DFT results

compound; space group; functional; remark; formation energy per atom [eV per atom]; lab value
rhombohedral Sr2CaGa3Si3H3; R3, no. 146; PBEsol; -; -0.5; -
trigonal Hg3SeTe2; P3m1, no. 156; r2SCAN; -; -0.2; -
orthorhombic Y2MnIr2Al9 intermetallic; Cmcm, no. 63; PBE; -; -0.7; -
trigonal MgCd3Se2Te2; P3m1, no. 156; SCAN; doubtful: it includes the strain energy of another functional's geometry; -0.7; -
AlB2-type MgB2; P6/mmm, no. 191; LDA; -; -0.2; formation enthalpy = -55.66 kJ/mol (calorimetry)
tetragonal ordered Zr0.5Ti0.5Cu; P4mm, no. 99; MACE-MPA-0 (machine-learned potential); -; -0.1; -
orthorhombic lead zirconium niobium oxide (Pb3ZrNb2O9); Cmmm, no. 65; LDA; doubtful: it includes the strain energy of another functional's geometry; -2.4; -
orthorhombic ordered GeTe0.5Se0.5; Pmc2_1, no. 26; vdW-DF-cx; doubtful: it includes the strain energy of another functional's geometry; -0.1; -
monoclinic TaBiAs2O10; Pm, no. 6; PBEsol; doubtful: it includes the strain energy of another functional's geometry; -1.3; -
Mn2FeNi; P4/mmm; LAK; doubtful: it includes the strain energy of another functional's geometry; 0.1; -
cubic Li2AgPb intermetallic; F-43m, no. 216; rev-vdW-DF2; -; -0.2; -
orthorhombic barium strontium hafnium oxide (Ba2SrHf3O9); Pmm2, no. 25; PBEsol; doubtful; -3.4; -
K2Ca2AsSb; P4mm; PET-OMAD-S (machine-learned potential); -; -0.8; -
TiZr3O8; C222; PBE; -; -3.3; -
tetragonal MnNiAl2 intermetallic; P4/mmm, no. 123; rVV10; doubtful: it includes the strain energy of another functional's geometry; -0.5; -
orthorhombic EuMn2Zn10 intermetallic; Cmcm, no. 63; PBE+U; -; -0.1; -